{"compound": "SrPd2SnP", "space_group": "I4mm", "method": "r²SCAN", "V/N [A^3/atom]": 21}
{"compound": "rhombohedral Zn₂ScAl₃O₈", "space_group": "R3̄m, No. 166", "method": "r²SCAN+D3(BJ)-ATM", "V/N [A^3/atom]": 10}
{"compound": "tetragonal GaMoO₄F", "space_group": "P4/nmm, No. 129", "system": "at 12 GPa", "method": "SevenNet-0 (machine-learned potential)", "V/N [A^3/atom]": 12}
{"compound": "rhombohedral Zr₃O", "space_group": "R3̄c, No. 167", "method": "r²SCAN+SOC", "V/N [A^3/atom]": 18, "measured": "volume 17.83 Å³/atom (diffraction)"}